Ta3CuAu2Zn6 (Cmmm)
functional: DFT-HSE06
density of states within about 0.4 eV of the Fermi level: 0.301 states/eV per atom
energy of mixing from TaCuZn2 and TaAuZn2 in the P4/mmm structure: -9.452 meV/atom

PdNi<sub>7</sub> (Fm-3m), neutral nickel-on-palladium antisite (Ni<sub>Pd</sub>), 32-site supercell, μ_Ni at the Ni-rich limit
functional: DFT (LDA)
remark: doubtful: it includes the strain energy of another functional's geometry
formation energy: 0.56 eV

Sr3IrO6 (P21/c), neutral O vacancy (site 1 of 3), 40-atom cell, from the pure elements
functional: MACE-MPA-0 (machine-learned potential)
remark: not the ground state
formation energy: 2.81 eV

TaNbMo<sub>5</sub>P<sub>7</sub> (P3m1)
functional: mBEEF
density of states within about 0.4 eV of the Fermi level: 0.417 states/eV per atom

orthorhombic germanium(II) selenide, zinc replacing germanium (Zn<sub>Ge</sub>), site fraction 1/16
functional: r2SCAN+rVV10
calculated widest gap near the Fermi level: 1.154 eV
calculated gap between filled and empty levels: 1.154 eV
measured: undoped GeSe (Pnma): band gap 1.13 eV (single crystal, room-temperature absorption)

2H-niobium(IV) selenide, phosphorus replacing selenium (P<sub>Se</sub>), site fraction 1/16
functional: MACE-MPA-0 (machine-learned potential)
remark: doubtful: it includes the strain energy of another functional's geometry
substitution energy: 1.89 eV

Y<sub>2</sub>CuGa (P4/mmm), (110) surface plane, t<sub>film</sub> = 7.3 Å
functional: DFT-r2SCAN
surface energy: 1.13 J/m2

InGaAl4N2P4 (Cm)
functional: DFT-HSE06
density: 3.523 g/cm³
mean distance to the nearest neighbour: 2.080 Å
lattice constant a: 6.339 Å
lattice constant b: 11.00 Å
lattice constant c: 6.334 Å
β of the conventional cell: 108.5 °

hafnium diantimonide (I4/mcm), (101) surface plane, t<sub>film</sub> = 11.3 Å
functional: DFT-r2SCAN
surface energy: 1.02 J/m2

PGO (P3)
functional: DFT-r2SCAN
calculated widest gap near the Fermi level: 2.840 eV
calculated gap between filled and empty levels: 2.840 eV
measured: band gap 3.2 eV (single crystal, approximate)

AuSnInSe<sub>3</sub> (Cmcm), bismuth replacing tin (Bi<sub>Sn</sub>), site fraction 1/6
functional: DFT-HSE06
calculated widest gap near the Fermi level: 0.578 eV
calculated gap between filled and empty levels: 0.000 eV

TiSi<sub>4</sub>C<sub>5</sub> (I-4), neutral silicon-on-carbon antisite (Si<sub>C</sub>) (next to 3 Si and 1 Ti), 40-atom supercell
functional: DD-RSH-CAM
calculated widest gap near the Fermi level: 1.881 eV
calculated gap between filled and empty levels: 1.881 eV

Hf<sub>5</sub>TiC<sub>6</sub> (P4/mmm), yttrium replacing hafnium (Y<sub>Hf</sub>) (site 3 of 3), site fraction 1/20
functional: DFT-PBEsol
density of states within about 0.4 eV of the Fermi level: 0.160 states/eV per atom

YAgSe<sub>2</sub> (P-42<sub>1</sub>m), (100) surface plane, t<sub>film</sub> = 13.2 Å
functional: DFT-r2SCAN
surface energy: 0.56 J/m2

V<sub>3</sub>AgS<sub>6</sub> (R-3), (11-20) surface plane, t<sub>film</sub> = 10.9 Å
functional: DFT-r2SCAN
remark: doubtful: the cells may differ in a second way, such as a distortion that only some of them made, so their differences needn't come from the stated change
density of states within about 0.2 eV of the Fermi level: 0.470 states/eV per atom

HfV2P (Cmcm), (100) surface, 5.0 Å film
functional: DFT-PBEsol
work function: 3.64 eV

Ce<sub>2</sub>Ru<sub>2</sub>Al, (010) slab, thickness ≈ 10 Å, Lu substituted for the outermost Ce
functional: HSE12s
remark: doubtful: the cells may differ in a second way, such as a distortion that only some of them made, so their differences needn't come from the stated change
work function: 3.08 eV

TiTaO<sub>4</sub> (P2<sub>1</sub>/c), (001) surface plane, t<sub>film</sub> = 10.1 Å
functional: HSE12s
net magnetic moment: 0.17 μB/atom

V<sub>5</sub>Mo<sub>2</sub>, (100) slab, thickness ≈ 9 Å, indexed as {332} in the underlying cubic cell, Ta substituted for the outermost V
functional: DFT-HSE06
work function: 3.55 eV

V5MoMn4 (P4/mmm), (101) surface, 11.3 Å film
functional: DFT-r2SCAN
work function: 4.00 eV

Cd4Zn3S7 (Imm2)
functional: DFT (LDA)
remark: doubtful: it includes the strain energy of another functional's geometry
formation energy: -0.74 eV/atom

Hf<sub>3</sub>IrAl<sub>3</sub>Si<sub>2</sub> (P-62m), (10-10) surface plane, t<sub>film</sub> = 22.7 Å
functional: r2SCAN+D3(BJ)
work function: 3.59 eV

ScHfIrCo (F-43m), (110) surface plane, t<sub>film</sub> = 4.5 Å
functional: DFT-HSE06
density of states within about 0.2 eV of the Fermi level: 0.585 states/eV per atom
spin polarisation near the Fermi level: -26.76 %
largest spin moment on one atom: 1.755 μB

HgZn<sub>2</sub>S<sub>3</sub> (R3m), (11-20) surface plane, t<sub>film</sub> = 5.8 Å
functional: WC
ionization energy: 6.06 eV

NbTi2Te2Se4 (C2/m)
functional: r2SCAN+rVV10
mean distance from Te to its 3 nearest neighbours: 2.776 Å
mean distance from Se to its 3 nearest neighbours: 2.570 Å

Zr<sub>3</sub>Ru<sub>2</sub>NiGa<sub>3</sub> (P-62m)
functional: optPBE-vdW
density of states within about 0.2 eV of the Fermi level: 0.660 states/eV per atom

RaAg<sub>2</sub>SnS<sub>4</sub> (I222)
functional: DFT-PBEsol
volume: 25.2 Å³/atom

MgTiRhPt (P-42m)
functional: DFT-PBEsol
remark: doubtful
density of states within about 0.4 eV of the Fermi level: 0.679 states/eV per atom

LaOH (F-43m), (110) surface plane, t<sub>film</sub> = 6.0 Å
functional: DFT-HSE06
surface energy: 0.79 J/m2

Ru<sub>4</sub>Rh<sub>3</sub>Ni (P-6m2), (11-20) surface plane, t<sub>film</sub> = 5.4 Å
functional: r2SCAN+rVV10
work function: 4.58 eV

ScRh<sub>2</sub>Pt (P4/mmm)
functional: DFT-r2SCAN
density of states within about 0.4 eV of the Fermi level: 0.801 states/eV per atom

dipalladium silicide (P31m), germanium replacing palladium (Ge<sub>Pd</sub>) (4-fold site), site fraction 1/18
functional: DFT-r2SCAN
substitution energy: 3.16 eV